Task: estimate the rev-vdW-DF2 result for GeS (germanium monosulfide) in Imma.
Answer: volume per atom 26.6 Å³/atom
When GeS (Pnma) is measured, the volume is 20.54 Å³/atom (diffraction).

Q: What does r2SCAN give for CdMg₇S₆Se₂ in P3m1?
A: The volume per atom is 23.8 Å³/atom.

Q: What does SevenNet-0+D3(BJ) (machine-learned potential) give for Mg₂Zn₂SSe₃ in P4̄2₁m?
A: The volume per atom is 23.4 Å³/atom.

Task: estimate the PBEsol result for HfZr₂Mn₃ in P3̄m1 (spins ferromagnetic).
Answer: volume per atom 15.5 Å³/atom

Task: estimate the MACE-MPA-0 (machine-learned potential) result for SnGa4S7 in Pc (-2% biaxial strain in the (001) plane).
Answer: volume per atom 23.9 Å³/atom
Experimentally, unstrained SnGa4S7 (Pc) has a volume of 22.91 Å³/atom (293 K, diffraction).

Q: What does LAK give for Pb₂BO₃Br in P321?
A: The volume per atom is 21.5 Å³/atom.

Task: estimate the BLYP result for TaPt₅ in C2/m.
Answer: volume per atom 16.7 Å³/atom

Q: What does PBEsol give for RbCaSbBr₆ in P312?
A: The volume per atom is 38.5 Å³/atom.